We ran DFT (r2SCAN) on Y2Rh3Ge (R-3m) and found that its volume is 18 Å³ per atom.
We ran r²SCAN, from the optical spectrum on CaMg2Pd (Cmcm) and found that its plasma energy of the free electrons is 5.38 eV.
When Na2ZnBr4 (I-42m, #121) is calculated with evGW0, the computed band gap is 7.1 eV.
When CaRu2P2 (I4/mmm, #139) is calculated with DFT-PBEsol, the volume is 16 Å³ per atom.
When ilmenite-type LiNbO3 (R-3, #148) is calculated with DFT (r2SCAN), the electronic permittivity is 4.15, the lowest optical vibration at Γ is 174 cm⁻¹ and the highest vibration at Γ, with the longitudinal shift is 825 cm⁻¹. Experiment gives LiNbO3 (R3c) an electronic permittivity of 4.5 (single crystal, at 1060 nm, square of refractive index at 1.06 um).
We ran DFT-PBEsol on NiAlSi (F-43m, #216) and found that its phonon-limited resistivity at 300 K along the best direction is 6.53 μΩ cm, its ratio of the highest to the lowest resistivity by direction is 1.00 and its resistivity at 300 K of a square wire 8 nm wide is 14.8 μΩ cm.
When Be(N3)Cl (C2/m, #12) is calculated with r²SCAN+rVV10, the volume is 16 Å³ per atom.
We ran r²SCAN+rVV10 on Li4CuCl3 (Pm-3m, #221) and found that its volume is 17 Å³ per atom.
We ran DFT (r2SCAN) on LiRuAs (P4/nmm, #129) and found that its phonon-limited resistivity at 300 K along the best direction in r2SCAN is 16.13 μΩ cm, its ratio of the highest to the lowest resistivity by direction in r2SCAN is 13.38, its phonon-limited resistivity at 77 K by Ziman's formula in r2SCAN is 3.33 μΩ cm, its rise of the phonon-limited resistivity with temperature at 300 K in r2SCAN is 0.37 % per K, its Drude lifetime of the electrons at 300 K in r2SCAN is 21.1 fs and its plasma energy in r2SCAN is 3.15 eV.
We ran DFT (r2SCAN) on HfZrCu (P4/nmm) and found that its net magnetic moment is 0.0 μB per atom.
When Te2Cl (Pnma) is calculated with r²SCAN+rVV10, the net magnetic moment is 0.0 μB per atom.
When KBiS2 (R-3m) is calculated with a learned potential, harmonic, on a structure that the potential relaxed and DFT didn't, the lowest optical phonon at Γ (negative if imaginary) by a learned potential is 43 cm⁻¹, the highest phonon at Γ without the LO shift by a learned potential is 256 cm⁻¹, the lowest phonon among the waves that double the cell (negative if imaginary) by a learned potential is 6 cm⁻¹, the most imaginary phonon (negative, or 0 if there is none) by a learned potential is -17 cm⁻¹ and the top of the phonon spectrum by a learned potential is 267 cm⁻¹.
We ran r²SCAN, from the optical spectrum on B20 NiSi (P213) and found that its plasma energy of the free electrons is 2.93 eV. Measurements on NiSi (Pnma) find a plasma energy of 3.8 eV (Drude fit to optical constants).
We ran DFT (r2SCAN) on Li11Ge2Si2 (C2/m) and found that its spin polarisation of the current, negative for the minority spin is 0.0 % and its ratio of the highest to the middle plasma frequency is 1.7.
When Y6Se5 (C2/m, #12) is calculated with DFT (r2SCAN), the volume is 25 Å³ per atom.
We ran hybrid DFT (HSE06) on TlLaMo2O8 (I-4, #82) and found that its computed band gap is 3.0 eV.